DFT results

1. In<sub>3</sub>STe<sub>2</sub> in I4/mmm, 3 GPa: PBEsol average DOS within approximately ±0.2 eV of the Fermi level 0.414 states/eV per atom
2. zinc-blende SiGe in F-43m: GFN1-xTB (tight binding) VRH shear modulus G 38.87 GPa, E<sub>Hill</sub> 99.67 GPa, energy relative to the Pmma phase 17.65 meV atom⁻¹, Poisson's ratio (Voigt–Reuss–Hill average) 0.282, empirically estimated Vickers hardness 5.869 GPa
3. high quartz (O<sub>2</sub>Si), +1% uniaxial strain parallel to [11-20]: PBEsol atomic volume 13.9 Å³ per atom [experiment: unstrained O2Si (P6222): volume = 13.23 Å³/atom (diffraction)]
4. K3TaNb2O9 in Cm, +3% biaxial strain in the (001) plane: PBE0@PBE calculated band-gap energy 4.85 eV
5. TiPdSi in F-43m: PBE VRH shear modulus G 55.42 GPa, E<sub>Hill</sub> 148.3 GPa, C11 194.9 GPa, C12 131.1 GPa, C44 80.19 GPa
6. MoSeTe in C2/m: rev-vdW-DF2 ΔE relative to the Pm configuration 6.524 meV atom⁻¹
7. rock-salt LiCl in Fm-3m, +2% biaxial strain in the (001) plane, other dimensions held: HSE06 calculated band-gap energy 7.71 eV [experiment: unstrained LiCl (rock salt, Fm-3m): band gap = 9.4 eV (mostly low-temperature values)]
8. TaTe<sub>4</sub>W, freestanding sheet: revPBE average DOS within approximately ±0.2 eV of the Fermi level 0.628 states/eV per atom
9. As<sub>3</sub>Ga<sub>2</sub>NSc<sub>2</sub> in I4/mmm: MACE-MPA-0 (machine-learned potential) lowest optical phonon frequency at Γ (imaginary shown as negative) -145.7 cm-1
10. InGaPAs in P3m1, -2.4% biaxial strain in the (0001) plane: HSE06 calculated band-gap energy 0.74 eV
11. lautite (AsCuS), biaxial ε<sub>∥</sub> = +0.5%, (010) plane: PBE atomic volume 20.2 Å³ per atom [experiment: unstrained AsCuS (Pnma): volume = 19.37 Å³/atom (diffraction)]
12. O<sub>2</sub>Ti-B, biaxial ε<sub>∥</sub> = +0.8%, (001) plane: PBEsol (remark: doubtful) hole effective mass (harmonic mean over directions) 3.828 mₑ [experiment: unstrained O2Ti (anatase, I41/amd): hole mass = 0.8 m_e]
13. GaAlAs2 in Pmc21: PBEsol (remark: without LO-TO splitting) highest optical phonon frequency at Γ 360 cm-1
14. LiNaS<sub>2</sub> in P6<sub>3</sub>/mmc, biaxial ε<sub>∥</sub> = +0.75%, (0001) plane: PBE electron effective mass 0.39 mₑ
15. c-BN, +1.5% uniaxial strain parallel to [111]: LDA (remark: without LO-TO splitting) highest optical phonon frequency at Γ 1075 cm-1 [experiment: unstrained BN (zinc blende (cubic), F-43m): highest zone-centre phonon = 1056 cm⁻¹ (Raman scattering)]
16. cubic antiperovskite Ca<sub>3</sub>NP: MACE-MPA-0 (machine-learned potential) VRH shear modulus G 47.95 GPa, E<sub>Hill</sub> 116.8 GPa, C11 134.0 GPa, C12 36.80 GPa, C44 47.51 GPa, Poisson's ratio (Voigt–Reuss–Hill average) 0.219
17. BaCl<sub>6</sub>Sr<sub>2</sub> in P-6, biaxial ε<sub>∥</sub> = -3%, (0001) plane: r2SCAN unit-cell parameter a 7.651 angstrom, cell parameter along the c axis 4.596 angstrom, ρ<sub>calc</sub> 3.744 g cm⁻³, mean NN distance 2.979 angstrom, shortest center-to-vertex distance in the Cl coordination polyhedron 2.860 angstrom, longest Cl bond length in the first coordination shell 3.659 angstrom
18. cubic perovskite BaO<sub>3</sub>Ti, biaxial ε<sub>∥</sub> = -3%, (001) plane: rigid-ion Morse (force field) (remark: without LO-TO splitting) highest optical phonon frequency at Γ 687 cm-1 [experiment: unstrained BaO3Ti (P4mm): highest zone-centre phonon = 515 cm⁻¹ (single crystal, Raman)]
19. GaIn<sub>2</sub>S<sub>9</sub>Sb<sub>3</sub>, freestanding sheet: PBE (remark: doubtful) EA 4.99 eV
20. HfPtSe<sub>4</sub> in C2/m, biaxial ε<sub>∥</sub> = +2.4%, (100) plane: PBE+D3(BJ) (remark: doubtful) average DOS within approximately ±0.2 eV of the Fermi level 0.137 states/eV per atom
21. Ga3AlAs4 in I-42m, +1.5% biaxial strain in the (100) plane: r2SCAN cell parameter along the c axis 11.51 angstrom, ρ<sub>calc</sub> 4.803 g cm⁻³, mean NN distance 2.468 angstrom, shortest center-to-vertex distance in the As coordination polyhedron 2.467 angstrom, longest As bond length in the first coordination shell 2.470 angstrom, strain along the (100) plane normal -1.338 %
22. AsCr<sub>2</sub>Cu<sub>2</sub>P in P4mm, sheared by +3.6% between the [110] and [001] axes: PBEsol average DOS within approximately ±0.2 eV of the Fermi level 0.488 states/eV per atom, spin polarization P close to the Fermi level -0.87 %, largest local spin magnetic moment μ<sub>spin</sub> 2.352 μ_B, E(ε) − E(0) 2.725 meV atom⁻¹, tangential stress 1.870 GPa
23. MgO<sub>4</sub>Sn<sub>2</sub>Zn in P4mm: LDA hole effective mass (harmonic mean over directions) 0.706 mₑ
24. AgAu<sub>2</sub>Co in Pmm2: MACE-MPA-0 (machine-learned potential) atomic volume 16.5 Å³ per atom
25. C54 Si<sub>2</sub>Ti in Fddd, +2.25% [010] uniaxial strain, lateral dimensions fixed: PBEsol average DOS within approximately ±0.2 eV of the Fermi level 0.370 states/eV per atom, E(ε) − E(0) 6.747 meV atom⁻¹, longitudinal stress in uniaxial tension (+) or compression (−) 6.989 GPa
26. Ge<sub>3</sub>Si<sub>5</sub> in Cm, biaxial ε<sub>∥</sub> = +1.5%, (100) plane: PBEsol (remark: doubtful: the gap is so narrow that the bands may be crossed or inverted) calculated smallest valence-to-conduction band gap at the same k-point 0.358 eV
27. CdCl2, sheet: HSE06@PBE calculated band-gap energy 5.29 eV
28. HfNbTi2O8 in Pm: PBE shortest center-to-vertex distance in the Nb coordination polyhedron 1.958 angstrom, longest Nb bond length in the first coordination shell 2.062 angstrom
29. Al<sub>5</sub>In<sub>2</sub>Sb<sub>7</sub> in I-4m2: PBE+D3 (remark: doubtful) electron effective mass 0.06 mₑ
30. AlCuF<sub>4</sub> in Cmmm, 0.5 GPa: PBE+D3(BJ) (remark: without LO-TO splitting) highest optical phonon frequency at Γ 641 cm-1
31. GeHfO<sub>8</sub>Si<sub>2</sub> in Pm: PBEsol average distance from the Si site to its 5 nearest neighbors 1.737 angstrom
32. BiSbSTe2 in Pm: GLLB-SC calculated smallest valence-to-conduction band gap at the same k-point 0.662 eV